Calculated properties

As measured, AlPS4 (P222) has a volume of 23.99 Å³/atom (diffraction). We ran MACE-MPA-0 (machine-learned potential) on AlPS4 (I-4) and found that its volume is 23 Å³ per atom. We ran optB86b-vdW on Bi2S2Te (C2/m) and found that its volume is 29 Å³ per atom. When Pb4Rb3CsI12 (Pm) is calculated with DFT (PBEsol), the volume is 42 Å³ per atom. When SnPb4S4Se (R-3m) ((0001) in-plane biaxial strain of +1%) is calculated with GAM, the volume is 29 Å³ per atom.